Simulation summary

C9H5N (P-1, triclinic), pressurized to 1.5 GPa; PBEsol+D3; atomic volume 9.3 Å^3/atom [lab value: C9H5N (P-1) at ambient pressure: volume 11.28 Å³/atom (120 K, diffraction)]
VCrFe4Pt18 (I4/mmm, tetragonal); r2SCAN (remark: not the ground state); atomic volume 14.7 Å^3/atom
Ag2CdSiSe4 (I-42m, tetragonal); PET-MAD-S 1.6 (machine-learned potential); atomic volume 25.7 Å^3/atom
LaRhAl4Si2 (P4/mmm, tetragonal); HSE06; atomic volume 18.0 Å^3/atom
LuNi2Ge2 (I4/mmm); r2SCAN; atomic volume 15.4 Å^3/atom
hexagonal perovskite BaNiO3, -1% (11-20) biaxial strain; HSE06; atomic volume 13.0 Å^3/atom [lab value: unstrained BaNiO3 (P63/mmc): volume 13.20 Å³/atom (diffraction)]
Na8SF6 (R-3, rhombohedral); PET-MAD-S 1.6+D3(BJ) (machine-learned potential); atomic volume 15.0 Å^3/atom
La2Rh4GaAl3 (P-4m2); mBEEF; atomic volume 18.5 Å^3/atom
SrO6Br2 (C2/c, monoclinic); r2SCAN; atomic volume 16.4 Å^3/atom
CO2 (Pnma), at 1 GPa; r2SCAN+D4; atomic volume 12.7 Å^3/atom [lab value: CO2 (Pa-3) at ambient pressure: volume 14.82 Å³/atom (150 K, diffraction)]
C9H11NO3 (P1, triclinic), pressurized to 1 GPa; rVV10; atomic volume 8.5 Å^3/atom [lab value: C9H11NO3 (P1) at ambient pressure: volume 9.32 Å³/atom (173 K, diffraction)]
Nb2TiMo (P4/mmm, tetragonal), uniaxial [001] strain of -0.5%; CHGNet 0.3.0 (machine-learned potential); atomic volume 17.3 Å^3/atom
Mg2Sn2P3As (C2); r2SCAN; atomic volume 25.6 Å^3/atom
CePt2Zn3 (P6/mmm, hexagonal); PET-OMat-S (machine-learned potential); atomic volume 18.0 Å^3/atom
InSeF (C2/m); vdW-DF-cx; atomic volume 21.5 Å^3/atom
double perovskite Ba2MnMoO6 (Fm-3m); vdW-DF-cx (remark: doubtful); atomic volume 13.0 Å^3/atom [lab value: volume 13.69 Å³/atom (diffraction)]